Computed values

Crystal	Symmetry	System	Functional	Remark	Result	experimental value
monoclinic LiCr<sub>3</sub>Al<sub>8</sub>O<sub>17</sub>	Cm, no. 8	-	PBE+U	-	atomic volume 11.4 Å³/atom	-
CoF2	P42/mnm	-	PBE	-	atomic volume 12.0 Å³/atom	volume 11.68 Å³/atom (diffraction)
rhombohedral Pb<sub>2</sub>SSe	R-3m, no. 166	-	MACE-MPA-0 (machine-learned potential)	-	atomic volume 28.7 Å³/atom	-
orthorhombic MgCdZn<sub>2</sub>O<sub>4</sub>	Amm2, no. 38	-	PBE	-	m<sub>h</sub>* (harmonic average over directions) 0.523 m₀; Hill-averaged shear modulus G<sub>H</sub> 29.17 GPa; Hill Young's modulus E<sub>H</sub> 80.04 GPa; Poisson's ratio (Hill) 0.372; aggregate compressional wave velocity V<sub>P</sub> 5.399 km s⁻¹	-
trigonal ScCu<sub>2</sub>InO<sub>4</sub>	P-3m1, no. 164	-	SevenNet-l3i5 (machine-learned potential)	-	c<sub>44</sub> 19.58 GPa; Poisson's ratio (Hill) 0.364; aggregate compressional wave velocity V<sub>P</sub> 5.741 km s⁻¹; transverse sound velocity v<sub>t</sub> of the polycrystalline aggregate 2.658 km s⁻¹; elastic Debye temperature θ<sub>D</sub> 373.3 K	-
TlSe-type thallium indium sulfide	-	-	optB88-vdW	-	atomic volume 26.5 Å³/atom	TlInS2 (P63/mmc): volume 23.63 Å³/atom (diffraction)
monoclinic Al<sub>3</sub>SbAs<sub>2</sub>O<sub>12</sub>	C2, no. 5	-	PBE	-	electron effective mass 0.68 m₀	-
monoclinic Si<sub>3</sub>Ge<sub>3</sub>N<sub>8</sub>	Cc, no. 9	shear strain of +3.6% between the [001] and [010] directions	r2SCAN+rVV10	-	theoretical direct gap E<sub>g</sub>,dir 4.128 eV	-
monoclinic VNiP<sub>2</sub>S<sub>6</sub>	C2, no. 5	-	PBE	-	magnetic moment per atom 0.10 μ_B/atom	-
cubic boron antimonide (BSb)	F-43m, no. 216	-	PBEsol	-	ρ 6.173 g/cc; average nearest-neighbor distance 2.262 Å; a-axis lattice constant 5.225 Å; ⟨d⟩ from the Sb site to its 4 NNs 2.262 Å	-
copper monoselenide (CuSe)	-	two-dimensional structure, using the FeSe cell parameters	PBEsol	-	vacuum work function 5.62 eV	-
trigonal Sn<sub>4</sub>SiSe<sub>10</sub>	P-3m1, no. 164	-	MACE-MPA-0+D3(BJ) (machine-learned potential)	-	c<sub>44</sub> 7.77 GPa; Poisson's ratio (Hill) 0.261	-
hexagonal TiMoN<sub>2</sub>	P6<sub>3</sub>/mmc, no. 194	ε<sub>biax</sub> = -3% in the (0001) plane	PBE	-	atomic volume 9.4 Å³/atom	-
rhombohedral ScInN<sub>2</sub>	R-3m, no. 166	-1.5% [0001] uniaxial strain	PET-MAD-S 1.6 (machine-learned potential)	-	atomic volume 11.8 Å³/atom	-
hexagonal yttrium monoaluminate	-	-2.4% [1-100] uniaxial strain	LDA	-	theoretical direct gap E<sub>g</sub>,dir 3.991 eV	-
wurtzite aluminium phosphide	-	ε = +3% along [11-20], all other strain components zero	PBEsol	-	static relative permittivity 10.8	unstrained AlP (zincblende, F-43m): static permittivity 9.8 (298 K)
orthorhombic CaGaAlTe<sub>4</sub>	I222, no. 23	-	PBE	doubtful	theoretical direct gap E<sub>g</sub>,dir 0.776 eV	-
delafossite PdCoO<sub>2</sub>	R-3m, no. 166	+2.4% [11-20] uniaxial strain	PET-OMAD-S (machine-learned potential)	-	atomic volume 10.2 Å³/atom	-
hexagonal TiTaSi<sub>2</sub>	P-6m2, no. 187	-1.2% [001] uniaxial strain	revPBE	-	density of electronic states g(E) within roughly 0.2 eV on either side of the Fermi level 0.429 states/eV per atom; average band velocity magnitude at E<sub>F</sub> 6.399 10⁵ m/s	-
CdHgBr<sub>4</sub>	-	two-dimensional structure	LDA	-	EA 4.80 eV	-
CuAu-ordered GaAlN<sub>2</sub>	-	+2% (001) biaxial strain, out-of-plane dimension fixed	PBE	-	total energy per atom referenced to zero strain 10.73 meV per atom; average in-plane stress (tensile positive) 7.532 GPa	-
orthorhombic LiGePO<sub>5</sub>	Pnma, no. 62	using the LiTiPO<sub>5</sub> cell parameters	LDA	-	average nearest-neighbor distance 1.680 Å; ⟨d⟩ from the Ge site to its 6 NNs 1.923 Å	-
trigonal Hg<sub>2</sub>MgHfSe<sub>4</sub>	P-3m1, no. 164	-	PBEsol	-	ρ 7.392 g/cc; average nearest-neighbor distance 2.593 Å; a-axis lattice constant 3.832 Å; c-axis length 16.25 Å; ⟨d⟩ from the Hg site to its 2 NNs 2.598 Å	-
monoclinic TaVF	Cm, no. 8	ε<sub>biax</sub> = +1% in the (001) plane	PBEsol	-	atomic volume 13.5 Å³/atom	-